Simulation summary

In experiments on unstrained Ba3Cd2As4 (C2/m), the volume is 29.56 Å³/atom (296 K, diffraction). Calculations on Ba3Cd2As4 [C2/m] (-3.6% uniaxial strain along [010]) with GGA-PBE yield a V/N of 30.3 Å3/atom.
Calculations on Rh$_6$ScC$_2$S$_2$ [No. 6] (+3% equibiaxial strain in (100)) with GGA-PBEsol yield a V/N of 13.1 Å3/atom.
With PET-OMAD-S (machine-learned potential), we obtain for InBSb$_2$ [No. 160] (at p = 4.5 GPa) a V/N of 23.2 Å3/atom.
Measurements on Sn (Fd-3m) find a volume of 34.19 Å³/atom (diffraction). Calculations on α-Sn with PW91 yield a V/N of 36.7 Å3/atom.
With MACE-MPA-0 (machine-learned potential), we obtain for SrGeTi$_2$O$_6$ [No. 99] (remark: doubtful: it relaxed to a cell whose proportions differ from the given one's by over 8%) a V/N of 14.1 Å3/atom.
Calculations on Sn$_3$Ge$_2$C$_9$ [No. 160] (at p = 1.5 GPa) with vdW-DF2 yield a V/N of 13.4 Å3/atom.
Experimentally, SnO (P4/nmm) has a volume of 18.13 Å³/atom (296 K, diffraction). With LDA, we obtain for alpha-SnO [No. 129] a V/N of 16.6 Å3/atom.
With PBE+D3(BJ), we obtain for GaB$_3$P$_4$ [No. 215] a V/N of 13.6 Å3/atom.